crystal & symmetry & system & functional & result & lab value \\
\hline
skippenite (Bi$_2$Se$_2$Te) & No. 166 & sheet, 1 layer thick & LDA (VWN) & calculated bandgap energy 1.1 eV & bulk Bi2Se2Te (alloy, R-3m): band gap = 0.25 eV (ARPES at 10-80 K) \\
rock-salt SnSb & Fm-3m & (110) surface, 12.9 Å film & PBEsol & electron work function 4.4 eV & - \\
trigonal Ge$_3$Sn & No. 156 & (11-20) facet, 8.3-Å-thick slab passivated with hydrogen & PET-OMat-S (machine-learned potential) & surface formation energy with respect to the bulk and H$_2$ molecules 0.260 J m-2 & - \\
monoclinic MgSiO$_3$ & No. 12 & (100) facet, 5.2 Å thick layer & PBEsol & surface energy per unit area 1.1 J m-2 & - \\
trigonal TiMoC & No. 156 & (11-20) facet, 6.0 Å thick layer & PBE & electron work function 3.0 eV & - \\
Th8Cd3Cu & P422 & Al substituting for Cd (site 3 of 3), 1 in 6 & r2SCAN & cell parameter a 7.819 angstrom; lattice parameter c 5.588 angstrom; average nearest-neighbor distance at the 2-coordinate dopant site 2.759 angstrom; per-atom volume change ΔV/V$_0$ -0.675 % & - \\
monoclinic Ba$_2$LaNbO$_6$ & No. 12 & La$_{\mathrm{Ba}}^{0}$, 30-site supercell, all Δμ = 0 relative to the elemental phases & PBE & formation energy 0.2 eV & - \\
tetragonal PdNiGe & No. 129 & (001) facet, 18.6 Å thick layer & PBE & density of electronic states g(E) within roughly 0.2 eV on either side of the Fermi level 0.174 states/eV per atom & - \\